Simulation summary

compound; symmetry; system; theory; remark; result; measured
Ba2ZrSnO6; P4/mmm; -; PBE+U; doubtful; directionally averaged hole effective mass (harmonic mean) 1.138 m_0; -
rhombohedral AgBiSe2; R-3m; +2.4% isotropic strain within the (11-20) plane; DFT-PBE; -; "c-axis length 20.34 Å; density 7.610 g/cm^3; mean NN distance 2.909 Å; shortest bond length from Bi to its first coordination sphere 2.994 Å; maximum first-shell bond length around bismuth 3.011 Å; lattice strain Δd/d_0 of the (11-20) planes -2.217 %"; "unstrained AgBiSe2 (P-3m1): density 7.95 g/cm³ (300 K, X-ray density); unstrained AgBiSe2 (R-3m): a = 4.165, c = 19.793 Å (diffraction)"
hexagonal Be; P63/mmc; -1.6% isotropic strain within the (0001) plane; DFT-PBEsol; -; lattice strain Δd/d_0 of the (0001) planes 0.086 %; -
L10 NiFe; P4/mmm; +1.5% uniaxial strain along [001]; CHGNet 0.3.0 (machine-learned potential); -; lowest ω_opt(Γ) (< 0 if imaginary) 132.2 cm^-1; -